Calculations on Al2Sn2O7 in C2/c with DFT-HSE06 yield a computed band gap of 4.03 eV.
Calculations on alpha-SrSiO3 in #15 with r2SCAN0 yield a computed band gap of 7.54 eV.
Calculations on CdC4N2H14Cl4 in P21/c with r2SCAN+D4 yield a net magnetic moment of 0.00 μB per atom.
With DFT-HSE06, we obtain for Ca2La2MgTi3O12 in P1 a computed least direct gap of 3.81 eV.
Calculations on cubic SrCl2 with DFT-r2SCAN yield a volume of 28.5 Å³ per atom. As measured, SrCl2 (Fm-3m) has a volume of 28.30 Å³/atom (diffraction).
Calculations on LiGeON in #29 with r2SCAN+rVV10 yield a density of 4.23 g/cm³, an energy above competing phases of -12 meV/atom and a cohesive energy of 4.69 eV/atom.
Calculations on the (111) OsAl surface in #221 with DFT-r2SCAN yield a surface energy of 2.70 J/m².
Calculations on Cu2BeGeTe4 in #121 with HSE06+D3 yield a formation energy of -0.18 eV per atom.